At the r2SCAN+D3(BJ) level, ZnSnN2 (R3m) (started as Cm) shows an atomic volume of 13.5 A^3/atom. At the DFT (r2SCAN) level, CsRbOsO4 (I-4) shows an atomic volume of 26.9 A^3/atom. According to DFT-PBEsol, rhombohedral ScPdCu3Ni (#160) (+1.5% biaxial strain in the (0001) plane) has an atomic volume of 13.2 A^3/atom. At the OFR2 level, trigonal Zr6C2N (#162) shows an atomic volume of 16.7 A^3/atom. At the PET-OMat-S (machine-learned potential) level, tetragonal Au5NiAs (#123) shows an atomic volume of 18.2 A^3/atom. According to SevenNet-l3i5 (machine-learned potential), hexagonal MoNi5 (#189) (at 5 GPa) has an atomic volume of 11.3 A^3/atom. At the DFT-PBEsol level, monoclinic PdPtBi2O8 (#10) shows an atomic volume of 12.8 A^3/atom. According to DFT (r2SCAN), orthorhombic TiSi (#65) (+1% uniaxial strain along [001]) has an atomic volume of 14.4 A^3/atom. According to DFT (r2SCAN), monoclinic ordered Mg0.5Cd0.25Zn0.25S (#8) has an atomic volume of 22.4 A^3/atom. According to r2SCAN+D4, triclinic C6H5FN2 (#2) has an atomic volume of 10.1 A^3/atom. According to DFT (LDA), TiNiGe half-Heusler (+1.6% uniaxial strain along [111]) has an atomic volume of 14.3 A^3/atom. According to DFT (r2SCAN), La5Ge4 (C2/m) has an atomic volume of 28.2 A^3/atom. In the lab, La5Ge4 (Pnma) shows a volume of 28.46 Å³/atom (diffraction). According to DFT-PBEsol, orthorhombic TaRh (#62) has an atomic volume of 15.5 A^3/atom. According to PET-MAD-S 1.6 (machine-learned potential), cubic CsBaHgBi (#216) has an atomic volume of 42.0 A^3/atom. According to DFT (r2SCAN), orthorhombic ZrV5 (#65) has an atomic volume of 14.8 A^3/atom. At the PET-OMat-S+D3(BJ) (machine-learned potential) level, monoclinic ordered Bi2S1.5Te1.5 (#8) (+1.5% biaxial strain in the (0001) plane) shows an atomic volume of 29.6 A^3/atom.